Simulation summary

compound	symmetry	case	experimental value	method	theoretical band gap [eV]
Mg3ZnS4	P-43m	-	-	PBEsol	2.86
MgTe3	P-42_1m	-	-	rVV10	0.44
tetragonal lead(II) titanate	-	-	-	PBEsol	1.65
ordered In0.5Ga0.25Al0.25P	Cm	-	In0.5Ga0.25Al0.25P (alloy, F-43m): band gap 2.25 eV (disordered alloy, at direct-indirect crossover composition)	HSE06@PBE	2.05
lead monoselenide (PbSe)	Cmcm	-	PbSe (NaCl type, Fm-3m): band gap 0.26 eV (at L)	PBE0@PBE	1.71
NaSr3SbO6	R-3c	-	-	B3LYP	4.88
anatase hafnium(IV) oxide(001)	-	film thickness 10.5 Å	bulk HfO2 (monoclinic, P21/c): band gap 6.0 eV (approximate)	PBEsol	3.69
LaCo2Ge	R-3m	-	-	vdW-DF	0.00
CuPt-ordered Ga2PAs	R3m	-	Ga2PAs (alloy, F-43m): band gap 2.0 eV (300 K)	RPBE	1.00
wurtzite aluminium nitride(10-10)	P6_3mc	film thickness 8.1 Å	bulk AlN (2H, P63mc): band gap 6.2 eV (direct)	r2SCAN	3.07
hexagonal WO3	P6/mmm	(11-20) surface, 8.7 Å film	WO3 (hexagonal, P6/mmm): band gap 2.74 eV (nanostructure, UV-vis diffuse reflectance)	PBEsol	0.54
PbSn3O4	Pmm2	2D sheet, N = 2 layers	-	HSE06	1.76
L10 NiCu(101)	-	film thickness 6.0 Å	-	LDA	0.00
zinc blende cadmium(II) telluride	-	-	band gap 1.5 eV (sphalerite, at Γ)	r2SCAN	1.16
Ru2FePb	Fm-3m	(110) surface, 8.8 Å film	-	PBE	0.00
FeB-type titanium monoboride(001)	-	film thickness 6.7 Å	bulk TiB (Pnma): band gap 0 eV (a metal, no gap)	PBE	0.00
Cd2Mg7ZnTe10	Pm	-	-	HSE06@PBE	2.32
ordered MgS0.5Se0.5(11-20)	P3m1	film thickness 10.3 Å	-	HSEsol	3.82
ordered Al0.75In0.25N	Cmmm	-	-	optB88-vdW	2.67
AlTaCSi	R3m	(11-20) surface, 7.6 Å film	-	AM05	0.00
AgTlSe	Pnma	(010) surface, 4.7 Å film	-	HSE06@PBE	1.75
MoSSe	P6_3mc	2D sheet, N = 3 layers	MoSSe (P3m1): optical gap 1.68 eV (film, 1 layer, photoluminescence)	HSE06@PBE	0.75
zirconium(IV) oxide (ZrO2)	-	(010) thin film, approx. thickness 8 Å, Hf instead of the outermost Zr	-	HSE06@PBE	3.49
ordered AlP0.5Sb0.5(11-20)	P3m1	film thickness 18.4 Å	-	HSE06@PBE	1.29